Calculated properties

With GGA-PBEsol, we obtain for CsInMo2O8 (P-3m1) (+1.2% uniaxial strain parallel to [11-20]) a mean atomic volume of 20.1 Å^3/atom.
Calculations on selenium (R-3m) with r2SCAN+D3(BJ) yield a mean atomic volume of 26.1 Å^3/atom. Experimentally, Se (P21/c) has a volume of 28.47 Å³/atom (173 K, diffraction).
With MACE-MPA-0 (machine-learned potential), we obtain for GeCu2O4 (C2/c) (-1% biaxial strain in the (110) plane) (remark: doubtful: it relaxed to a cell whose proportions differ from the given one's by over 8%) a mean atomic volume of 12.0 Å^3/atom.
With SG4, we obtain for Cd2Sn2AsSb3 (C2) a mean atomic volume of 32.5 Å^3/atom.
With rev-vdW-DF2, we obtain for InGaS3 (Cmc21) (+0.5% uniaxial strain along [001]) a mean atomic volume of 22.6 Å^3/atom.
With r²SCAN, we obtain for Ag2Al (Cmmm) a mean atomic volume of 16.5 Å^3/atom.
Calculations on Ta3WC4 (Pm-3m) with HSE yield a mean atomic volume of 10.8 Å^3/atom.
With MEAM (force field), we obtain for CrMn2Co (Fm-3m) a mean atomic volume of 11.8 Å^3/atom.